| Formula | Symmetry | Case | Functional | Remark | Result | experiment |
|---|---|---|---|---|---|---|
| ordered ZrBr2.5Cl1.5 | P1, #1 | biaxially strained by +2.4% in the (010) plane, cell otherwise fixed | PBE0@PBE | - | theoretical band gap 5.10 eV | - |
| CoPd | P-6m2, #187 | +2.4% [11-20] uniaxial strain, lateral dimensions fixed | DFT (PBEsol) | doubtful | E(ε) − E(0) 6.941 meV atom⁻¹ | - |
| GeSi9 | Cm | - | DFT (PBE) | doubtful: it includes the strain energy of another functional's geometry | ΔE_f 0.01 eV per atom | - |
| D03 Mn3Ga | - | -0.5% (001) biaxial strain | DFT (PBE) | not the ground state | volume 11.9 A^3/atom | - |
| Zr2SbSi3 | C2/m, #12 | - | PET-OMat-S (machine-learned potential) | - | Hill shear modulus 53.89 GPa; VRH Young's modulus 138.6 GPa | - |
| W2MoO9 | Cmmm, #65 | +1.6% (100) biaxial strain | DFT (PBE) | - | largest W–ligand distance in the first coordination shell 1.945 Å; strain perpendicular to the (100) plane -0.467 % | - |
| ScSb2FeO6 | R3m, #160 | - | WC | - | largest on-site spin moment 3.918 μ_B | - |
| wurtzite BeO | P63mc | -3% uniaxial strain along [0001] | SevenNet-l3i5 (machine-learned potential) | - | volume 6.9 A^3/atom | unstrained BeO (P63mc): volume 6.90 Å³/atom (diffraction) |
| NaCuHfN2 | P-4m2, #115 | - | DFT (PBE) | - | ΔE_f -0.68 eV per atom | - |
| MoFeCo2P2 | P-62m, #189 | - | DFT (LDA) | - | density of states N(E) averaged over approximately E_F ± 0.4 eV 0.839 states/eV per atom; spin polarization ratio near the Fermi energy -19.91 %; largest on-site spin moment 1.852 μ_B | - |
| Ca2CdCr3O9 | P21/m, #11 | - | PBE+U | - | ΔE_f -2.30 eV per atom | - |
| GeHf5N8 | Pm | - | DFT (PBEsol) | - | incompressibility 132 GPa | - |
| ordered Ta0.5Nb0.5S4 | P422, #89 | - | DFT (PBEsol) | without LO-TO splitting | highest phonon wavenumber at q = 0 (without LO–TO splitting) 385 cm-1 | - |
| HfZrS2Se2 | P-3m1 | -2% biaxial strain in the (0001) plane | DFT (LDA) | - | theoretical band gap 0.00 eV | - |
| corundum-type In2O3 | R-3c | - | SevenNet-0 (machine-learned potential) | - | energy per atom referenced to the Pbcn structure -20.41 meV atom⁻¹ | - |
| HgZn7SeTe7 | Pm, #6 | -1% axial strain in the [001] direction | PET-OMat-S (machine-learned potential) | - | volume 29.5 A^3/atom | - |
| NbMoPt6 | P-6m2, #187 | -2% axial strain in the [0001] direction | rev-vdW-DF2 | - | volume 15.4 A^3/atom | - |
| Fe2Pt3Ni3 | P4mm, #99 | - | DFT (PBEsol) | - | magnetic moment per atom 1.16 μ_B/atom | - |
| Sr2WVO6 | Fm-3m, #225 | - | PBE+U | - | largest on-site spin moment 2.450 μ_B | - |
| α-Ta5Si3 | I4/mcm | +1.6% biaxial strain in the (001) plane | PET-OMat-S (machine-learned potential) | - | volume 16.4 A^3/atom | unstrained Ta5Si3 (I4/mcm): volume 15.76 Å³/atom (diffraction) |
| GeBiSbS4 | - | sheet | hybrid DFT (HSE06) | doubtful: the step to a band edge, which was taken from another method's bands, may not hold here | theoretical band gap 0.49 eV | - |
| BiSbSTe2 | R3m, #160 | -1.2% (0001) biaxial strain | PBE+D3(BJ) | - | strain perpendicular to the (0001) plane 1.255 % | - |
| Zr4AlN3 | P63/mmc | - | PET-OMat-S (machine-learned potential) | - | volume 14.3 A^3/atom | - |
| L12 Fe3Ga | Pm-3m | - | MACE-MPA-0 (machine-learned potential) | - | volume 12.3 A^3/atom | volume 12.67 Å³/atom (diffraction) |
| Y2Ni2BiSb | R3m, #160 | - | GW (G0W0@PBE) | - | theoretical minimum direct band gap 1.146 eV | - |
| Ta2Co | I4/mcm | - | SevenNet-l3i5 (machine-learned potential) | - | volume 15.6 A^3/atom | volume 15.49 Å³/atom (diffraction) |
| RhAl2 | P4/mmm, #123 | - | MACE-MPA-0 (machine-learned potential) | - | Hill shear modulus 67.80 GPa; VRH Young's modulus 174.2 GPa; single-crystal elastic constant C11 257.1 GPa; single-crystal elastic constant C12 60.92 GPa; single-crystal elastic constant C13 64.41 GPa; single-crystal elastic constant C33 330.4 GPa | - |
| PbYGaO4 | I4mm | - | MACE-MPA-0+D3(BJ) (machine-learned potential) | - | lowest optical phonon frequency at Γ (imaginary shown as negative) 56.88 cm-1 | - |
| low quartz (SiO2) | - | - | DFT (PBEsol) | - | energy per atom referenced to the P212121 structure 1.42 meV atom⁻¹ | - |
| BaAl2ZrO6 | R32 | - | hybrid DFT (HSE06) | - | theoretical band gap 4.55 eV | - |
| rock-salt CdS | - | - | PBE+D3(BJ) | - | energy relative to wurtzite 49.27 meV atom⁻¹ | - |
| CuAu-ordered Ga0.5Al0.5As | P-4m2, #115 | - | LAK | - | volume 23.7 A^3/atom | - |